Computed values

revPBE+D3 run on B11 TiAg (space group P4/nmm) finished: lattice parameter a = 2.846 angstrom, unit-cell edge length c = 8.001 angstrom; vs experiment: a = 4.11 Å (tP4)
HSEsol run on beta-NaFeO2-type zinc germanium nitride finished: lattice parameter a = 5.411 angstrom, lattice parameter b = 6.382 angstrom, unit-cell edge length c = 5.145 angstrom; vs experiment: a = 5.467, b = 6.446, c = 5.191 Å (powder XRD, on the paper's own axes)
DFT (PBE) run on Cu2Sb-type dimanganese antimonide finished: mean atomic volume = 17 Å³/atom; vs experiment: volume = 18.17 Å³/atom (diffraction)
LC-ωPBE run on calcite-type GaBO3 (space group R-3c), on the r2SCAN structure finished: theoretical bandgap energy = 12.1 eV
PBEsol-1/2 run on γ-copper(I) iodide, geometry: r2SCAN-rVV10 finished: theoretical direct band gap = 2.85 eV; vs experiment: band gap = 3.06 eV (sphalerite, 298 K)
PBE+D3 run on Ce₆Si₄S₁₇ (space group P1̄) finished: lattice parameter a = 8.861 angstrom, lattice parameter b = 9.904 angstrom, unit-cell edge length c = 14.173 angstrom, unit-cell parameter α = 82.05 degrees, ∠(a, c) = 87.05 degrees, angle between the a and b axes = 89.63 degrees
r²SCANh run on La₃Ni (space group Pnma) finished: E_form = -0.2 eV per atom; vs experiment: formation enthalpy = -52.1 kJ/mol
CAM-B3LYP run on K₃B₆O₁₀Br (space group R3m), r²SCAN-relaxed geometry finished: theoretical bandgap energy = 9.6 eV
HSEsol run on omeiite (OsAs₂) (space group Pnnm) finished: mean atomic volume = 16 Å³/atom; vs experiment: volume = 16.82 Å³/atom (diffraction)
DFT (PBE) run on anduoite (ruthenium diarsenide) finished: E_form = -0.4 eV per atom
HSEsol run on AlB2-type scandium diboride finished: elastic modulus C33 = 420 GPa, elastic modulus C44 = 205 GPa, elastic modulus C66 = 250 GPa
PBE+D3 run on lanthanum copper oxytelluride (LaCuOTe) (space group P4/nmm) finished: lattice parameter a = 4.149 angstrom, unit-cell edge length c = 9.182 angstrom; vs experiment: a = 4.178 Å (single crystal, 153 K, single-crystal X-ray diffraction)
AM05 run on γ-copper(I) bromide (space group F4̄3m) finished: E_form = -0.2 eV per atom; vs experiment: formation enthalpy = -25 kcal/mol, or -0.542 eV/atom (298 K)
BLYP run on Ho-211 (BaHo₂CuO₅) finished: lattice parameter a = 12.322 angstrom, lattice parameter b = 5.743 angstrom, unit-cell edge length c = 7.344 angstrom; vs experiment: a = 12.182, b = 5.663, c = 7.134 Å (diffraction, on the paper's own axes)
optB88-vdW run on cubic sodium sulfide finished: K0 = 30 GPa; vs experiment: bulk modulus = 49.4 GPa (antifluorite, isothermal, literature value used as model input)
MS2 run on Sr3Cu2Sc2O5S2 (space group I4/mmm) finished: mean atomic volume = 15 Å³/atom; vs experiment: volume = 15.42 Å³/atom (diffraction)